In the lab, CdS0.6Te0.4 (alloy) shows an optical gap of 1.54 eV (film, direct allowed transition, Tauc plot). We ran mBJ on a Cl atom occupying a S lattice site (site 3 of 3) in monoclinic ordered CdS0.6Te0.4 (#8) (1-in-9 replacement) and found that its calculated largest energy gap near the Fermi level is 1.508 eV and its calculated energy separation between the highest filled and lowest empty states is 0.000 eV. When Ga2Al2P3Sb (Pm) is calculated with GGA-PBEsol, the calculated largest energy gap near the Fermi level is 0.451 eV and the calculated energy separation between the highest filled and lowest empty states is 0.451 eV. When a C atom occupying an As lattice site (site 1 of 4) in monoclinic Ga2AlBAs4 (#8) (1-in-36 replacement) is calculated with GGA-PBEsol, the calculated largest energy gap near the Fermi level is 0.510 eV and the calculated energy separation between the highest filled and lowest empty states is 0.000 eV. Measurements on LaVO4 (monoclinic monazite, P21/c) find a band gap of 3.4 eV (powder, 300 K, diffuse reflectance). When tetragonal lanthanum vanadate is calculated with DD-r2SCANH, the calculated largest energy gap near the Fermi level is 5.676 eV and the calculated energy separation between the highest filled and lowest empty states is 5.676 eV. When monoclinic SrMoGeO5 (#15) is calculated with r2SCAN+D3(BJ), the calculated largest energy gap near the Fermi level is 1.907 eV and the calculated energy separation between the highest filled and lowest empty states is 0.051 eV. We ran DSH on cubic MgMnCr4Se8 (#216) and found that its calculated largest energy gap near the Fermi level is 1.551 eV, its calculated energy separation between the highest filled and lowest empty states is 1.551 eV and its largest local spin magnetic moment μ_spin is 4.607 Bohr magnetons. When a Pb atom occupying an Ag lattice site in monoclinic Ag2CdSnS3Se (#8) (1-in-8 replacement) is calculated with HSE06, the calculated largest energy gap near the Fermi level is 1.243 eV and the calculated energy separation between the highest filled and lowest empty states is 0.000 eV. Experimentally, undoped Zn2PN3 (Cmc21) has a band gap of 3.8 eV (powder, 295 K, diffuse reflectance). When Ni substituting for P in Zn2PN3 (Cmc21) (12.5% Ni) is calculated with HSE06, the calculated largest energy gap near the Fermi level is 2.062 eV, the calculated energy separation between the highest filled and lowest empty states is 1.078 eV, the M_tot per cell is 1 Bohr magnetons and the largest local spin magnetic moment μ_spin is 0.843 Bohr magnetons. When monoclinic Rb4I4Cl23F (#8) is calculated with PBE0 (remark: doubtful: the cell may not be fully relaxed), the calculated largest energy gap near the Fermi level is 3.165 eV and the calculated energy separation between the highest filled and lowest empty states is 3.165 eV. When a Bi atom occupying a Sb lattice site in orthorhombic Zr2Pt2GaSb (#43) (1-in-4 replacement) is calculated with GGA-PBEsol, the calculated largest energy gap near the Fermi level is 1.058 eV and the calculated energy separation between the highest filled and lowest empty states is 1.058 eV. When a neutral vacant N site (site 2 of 2) in triclinic molybdenum nitride trichloride (#2) (cell size N_atoms = 40) is calculated with rVV10, the calculated largest energy gap near the Fermi level is 1.086 eV and the calculated energy separation between the highest filled and lowest empty states is 0.000 eV. Measurements on undoped Sr2SnO4 (Cmce) find an optical gap of 4.6 eV (roughly, at an unstated temperature, by optical absorption). When a P atom occupying an O lattice site (site 2 of 3) in tetragonal strontium orthostannate (#138) (1-in-16 replacement) is calculated with HSE06, the calculated largest energy gap near the Fermi level is 1.430 eV, the calculated energy separation between the highest filled and lowest empty states is 0.172 eV, the M_tot per cell is 1 Bohr magnetons and the largest local spin magnetic moment μ_spin is 0.486 Bohr magnetons.